DFT results

According to r2SCAN, TaNb4Te4 in I4/m has a magnetization M of 0.00 μB/atom.

At the r²SCAN, from the optical spectrum level, Li2Mg2HgCd5 in P21/m shows a plasma frequency ωp of the free electrons of 6.41 eV.

Experimentally, TiSe2 (P-3m1) has a volume of 21.60 Å³/atom (diffraction). According to r2SCAN, 1T-TiSe2 in P-3m1 has a mean atomic volume of 23.1 Å³ per atom.

At the phonons alone in PBEsol, at 300 K level, Sr2Ga2I in P63/mmc shows an electron mean free path at 300 K of 4.8 nm.

According to G0W0@r²SCAN, Rb2NaGaSb2 in Ibam has a theoretical G0W0 band gap to which the spectrum is shifted of 1.61 eV and a theoretical electronic energy gap Eg in the G0W0 approximation of 1.61 eV.

At the r²SCAN+rVV10 level, RuBi4Br2 in C2/m shows a splitting between the top two valence bands at the VBM of 0.75 eV, a minimum interband spacing to the next-higher band over near-edge electron states of 0.28 eV, a minimum VB1–VB2 splitting over states near the VBM of 0.21 eV and a mean valence-band hole mass parallel to the layers of 2.13 mₑ.

At the HSE06 level, WO2Br2 in Cc shows a theoretical band gap of 2.00 eV.

According to r2SCAN, CaPtGe in P213 has a magnetization M of 0.00 μB/atom.